First-principles data

Crystal, Symmetry, Case, Functional, Computed smallest direct gap [eV], experimental value
CrS2, -, sheet, HSEsol, 1.413, -
Na6LiAgS4, C2/m, -, PBEsol, 2.551, -
CdI2-type magnesium diiodide, -, "(0001) biaxial strain, ε = -0.8%", rVV10, 3.393, -
Ta2CaLi2O7, I4/mmm, -, r2SCAN, 3.135, -
1T-hafnium(IV) selenide, P-3m1, "+1.5% biaxial strain in (0001), no Poisson relaxation", GW (G0W0 from LDA), 1.937, "unstrained HfSe2 (1T, P-3m1): smallest direct gap = 2.02 eV (reflectivity)"
α-germanium(II) selenide, -, -, rev-vdW-DF2, 0.880, "smallest direct gap = 1.15 eV (single crystal, room-temperature absorption)"
BaZn2P2, P-3m1, -, LDA, 0.722, -
SnSi5C6, R3, uniaxial strain ε = -2.25% along [1-100], revPBE, 2.486, -
MgCd2S3, P63mc, -, LAK, 2.480, -
Li3As, P6/mmm, -, GW (G0W0 from PBE), 2.152, -
ZnMgO2, P3m1, -, HSE06, 3.076, "ZnMgO2 (alloy, P63mc): band gap = 4.5 eV (film)"
wurtzite InP, P63mc, -, GW (G0W0 from PBEsol), 0.921, "InP (P63mc): band gap = 1.42 eV (nanostructure, 300 K, photoluminescence)"